First-principles data

formula, space group, measured, method, D(E) averaged from about 0.2 eV below to about 0.2 eV above EF [states/eV per atom], mean Fermi speed [10⁵ m/s], spin polarisation near the Fermi level [%], max. atomic spin moment ms [μB]
FeNi, R-3m, "FeNi (alloy, Fm-3m): ordered moment 2.6 μB (for Fe, neutron diffuse scattering)", LAK, 0.727, 4.073, -66.83, 2.844